Calculated properties

When AlN (P63mc) is measured, the volume is 10.43 Å³/atom (diffraction).
Q: What does SevenNet-0 (machine-learned potential) give for zincblende AlN?
A: The atomic volume is 10.6 Å3/atom.

Q: What does rVV10 give for Mn2Ir4TlAl (P4/mmm) (remark: not the ground state)?
A: The atomic volume is 15.3 Å3/atom.

Q: What does r2SCAN give for Mg₂Pb₃S₃Se₂ (No. 44) (under 6 GPa)?
A: The atomic volume is 22.4 Å3/atom.

Q: What does PET-MAD-S 1.6+D3(BJ) (machine-learned potential) give for ScB₄Sb₅ (No. 82)?
A: The atomic volume is 20.8 Å3/atom.

Task: estimate the r2SCAN result for Cu₃AuZn (No. 15).
Answer: atomic volume 13.2 Å3/atom

Task: estimate the r2SCAN result for Sc₃TiP₂ (No. 194) (under 6 GPa).
Answer: atomic volume 19.1 Å3/atom

Q: What does LDA give for Ti₂Br₅F (No. 38) (remark: doubtful: this method may have relaxed the cell to another structure than the given one)?
A: The atomic volume is 24.9 Å3/atom.

Task: estimate the r2SCAN result for Ag₄Co (No. 72).
Answer: atomic volume 16.6 Å3/atom

Task: estimate the MACE-MPA-0 (machine-learned potential) result for Ba₃GeSe₄ (No. 123).
Answer: atomic volume 34.2 Å3/atom

Measurements on C6H8N3O5Re (P-1) at ambient pressure find a volume of 10.56 Å³/atom (292 K, diffraction).
Q: What does r2SCAN+rVV10 give for C₆H₈N₃O₅Re (No. 2) (under 4 GPa)?
A: The atomic volume is 8.6 Å3/atom.

Task: estimate the PBEsol result for NiAl₂Se₄ (No. 12) (remark: not the ground state; doubtful).
Answer: atomic volume 18.5 Å3/atom

Task: estimate the r2SCAN result for ordered Sn₀.₅Ge₁.₅Pb₅ (No. 160).
Answer: atomic volume 37.0 Å3/atom

Q: What does PBEsol give for BaAgIn₆ (No. 123)?
A: The atomic volume is 26.9 Å3/atom.

Q: What does PET-OMAD-S (machine-learned potential) give for Ta₄Re (No. 87) (under 5 GPa)?
A: The atomic volume is 16.6 Å3/atom.

Measurements on unstrained TiFe2Ga (Fm-3m) find a volume of 12.54 Å³/atom (diffraction).
Task: estimate the r2SCAN result for Heusler TiFe₂Ga (biaxial ε∥ = -1.5%, (001) plane).
Answer: atomic volume 11.9 Å3/atom

Q: What does PBEsol give for V6Ru7 (R-3m) (-0.75% uniaxial strain along [0001])?
A: The atomic volume is 13.1 Å3/atom.

Task: estimate the MACE-MPA-0 (machine-learned potential) result for KInAs (No. 12).
Answer: atomic volume 32.1 Å3/atom

Task: estimate the CHGNet 0.3.0 (machine-learned potential) result for NaAgCdSeS (P3m1) (+3% uniaxial strain along [1-100]).
Answer: atomic volume 23.8 Å3/atom

Experimentally, C18H12N4 (P-1) at ambient pressure has a volume of 11.19 Å³/atom (295 K, diffraction).
Task: estimate the PET-OMAD-S+D3(BJ) (machine-learned potential) result for C₁₈H₁₂N₄ (No. 2) (under 1.5 GPa).
Answer: atomic volume 9.2 Å3/atom

Q: What does PET-OMat-S (machine-learned potential) give for Ba₂Pt₃CuSn₄ (No. 115) (under 1.5 GPa)?
A: The atomic volume is 24.3 Å3/atom.

Q: What does SevenNet-0 (machine-learned potential) give for Y₈S₃ (No. 166)?
A: The atomic volume is 27.0 Å3/atom.

Task: estimate the HSE06 result for B₂SbAs (No. 8) (Cm site ordering, fraction of unlike pairs = 56%).
Answer: atomic volume 15.6 Å3/atom

Task: estimate the PBEsol result for BaEr2MnO5 (Immm).
Answer: atomic volume 13.5 Å3/atom

Q: What does OFR2 give for TaAg (No. 123)?
A: The atomic volume is 16.9 Å3/atom.

Task: estimate the r2SCAN result for In₅GaP₄Sb₂ (No. 25) (biaxial ε∥ = -1.6%, (010) plane).
Answer: atomic volume 27.0 Å3/atom

Q: What does PET-OMAD-S (machine-learned potential) give for AlGaSSe₂ (No. 8) (Cm site ordering, fraction of unlike pairs = 57%)?
A: The atomic volume is 23.5 Å3/atom.

Q: What does r2SCAN give for Ir₃Si (No. 140)?
A: The atomic volume is 13.8 Å3/atom.

Task: estimate the PBEsol result for Cu₂ZnGeS₂Te₂ (No. 5) (biaxial ε∥ = +2.4%, (001) plane).
Answer: atomic volume 22.6 Å3/atom

Task: estimate the HSE06 result for Rb₃K₂CuAsP (No. 166) (R-3m site ordering, fraction of unlike pairs = 0%).
Answer: atomic volume 32.4 Å3/atom

Q: What does LDA give for LiPS (P21/m)?
A: The atomic volume is 17.6 Å3/atom.

Task: estimate the PBEsol result for Ba₃SrCu₄O₈ (No. 8).
Answer: atomic volume 15.7 Å3/atom

Task: estimate the MACE-MPA-0 (machine-learned potential) result for RuVMo₂N₂ (No. 38).
Answer: atomic volume 11.8 Å3/atom